DFT results

Q: What does PBEsol+D3 give for the (11-20) surface of Ga2NAs (space group R3m) (5.4 Å film)?
A: The VBM depth below vacuum is 4.92 eV.

Q: What does SevenNet-0 (machine-learned potential) give for a hafnium-for-titanium substitution (Hf_{Ti}) in delta-titanium(III) nitride (1 in 16)?
A: The substitution energy E_sub is 0.03 eV.

Q: What does r²SCAN give for a thin film exposing the (111) face of strontium difluoride (about 10 Å thick)?
A: The VBM depth below vacuum is 8.15 eV.

Q: What does LDA give for the (001) surface of iridium monosilicide (space group P213) (7.1 Å film)?
A: The WF is 4.92 eV.
As measured, IrSi (Pnma) has a work function of 5.08 eV (photoemission in UHV).

Task: estimate the PBE result for the (100) surface of Re2RuPtSi2 (space group Pmn21) (7.9 Å film).
Answer: DOS near E_F (about ±0.2 eV) 0.697 states/eV per atom

Q: What does PBE give for a neutral cobalt-on-aluminum antisite defect (Co_{Al}) in B2 cobalt monoaluminide (32-atom cell, Co-rich)?
A: The formation energy is 0.75 eV.

Task: estimate the PBE+D3(BJ) result for BiTaS2Se2 (space group Cm).
Answer: volume per atom 23.7 Å³ per atom

Task: estimate the PBEsol result for rock-salt HfC (space group Fm-3m).
Answer: cell parameter a 4.605 Å, crystal density 12.96 g cm⁻³, average distance from each atom to its closest neighbor 2.303 Å and shortest interatomic distance 2.303 Å
In experiments on HfC (Fm-3m), a = 4.64 Å (powder, X-ray diffraction) and the density is 12.67 g/cm³ (NaCl type, X-ray density).

Q: What does WC give for the (110) surface of fcc titanium (18.6 Å film)?
A: The DOS near E_F (about ±0.2 eV) is 1.640 states/eV per atom.

Q: What does PBE give for a vanadium-for-titanium substitution in TiSi2TaC4 (space group P3m1) (1 in 4)?
A: The cell parameter a is 3.216 Å, the cell parameter along the c axis is 10.78 Å, the ⟨d⟩ from the doped site to its 4 NNs is 1.949 Å and the relative variation of the volume per atom is -0.953 %.

Task: estimate the PBE result for a neutral Si vacancy in β-Si3N4 (space group P63/m) (28-atom cell).
Answer: average nearest-neighbor outward relaxation at the defect site 0.134 Å and largest displacement magnitude among host-lattice atoms 0.201 Å

Q: What does PBEsol give for NiPd3SiGe3 (space group Pm)?
A: The calculated band-gap energy is 0.00 eV.

Task: estimate the HSE06@PBE result for the (010) surface of monoclinic ZrO2 (space group P21/c) (13.1 Å film).
Answer: CBM depth below vacuum 1.34 eV
Experiment gives ZrO2 (phase not stated) an electron affinity of 2.4 eV.

Q: What does r2SCAN+rVV10 give for a neutral Sb vacancy in ScGe2SbTe5 (space group P3m1) (36-atom cell, from the pure elements) (remark: doubtful: it includes the strain energy of another functional's geometry)?
A: The formation energy is 1.26 eV.

Q: What does PBEsol+D3 give for the (100) surface of InGaAlAs3 (space group Imm2) (8.2 Å film)?
A: The calculated band-gap energy is 0.91 eV.

Task: estimate the PBE result for the (11-20) surface of V2CO (space group R-3m) (7.3 Å film).
Answer: WF 3.93 eV

Task: estimate the r2SCAN+rVV10 result for a neutral Sb-on-Se antisite (6-fold site) in rhombohedral Sb2Se3 (space group R-3m) (35-atom cell, Se-rich) (remark: doubtful: it includes the strain energy of another functional's geometry).
Answer: formation energy 2.04 eV

Q: What does HSE06@PBE give for GeSi5 (space group I-4m2)?
A: The calculated minimum direct energy gap is 1.162 eV.

Q: What does r²SCAN give for a thin film exposing the (010) face of titanium digermanide (about 11 Å thick)?
A: The DOS near E_F (about ±0.2 eV) is 0.488 states/eV per atom.

Task: estimate the PBEsol result for the (11-20) surface of PbSnSSe (space group R3m) (4.2 Å film).
Answer: surface energy 0.23 J m-2

Task: estimate the PBEsol result for magnesium metavanadate (space group C2/m).
Answer: shortest interatomic distance 1.627 Å

Task: estimate the rSCAN result for a hafnium-for-titanium substitution (Hf_{Ti}) (site 3 of 3) in Ti6C5N (space group P-3m1) (16.7% Hf).
Answer: DOS near E_F (about ±0.4 eV) 0.188 states/eV per atom

Task: estimate the PBE result for the (010) surface of ordered Mg0.25Cd0.25Zn0.5O (space group Cm) (8.4 Å film).
Answer: average distance from each atom to its closest neighbor 1.976 Å, separation of the film's two opposite outermost atomic planes 7.138 Å and shortest interatomic distance 1.881 Å

Task: estimate the r²SCAN result for vacancy-ordered double perovskite Rb2SnBr6 (space group Fm-3m).
Answer: cell parameter a 10.76 Å
In experiments on it, a = 10.58 Å (K2PtCl6 type).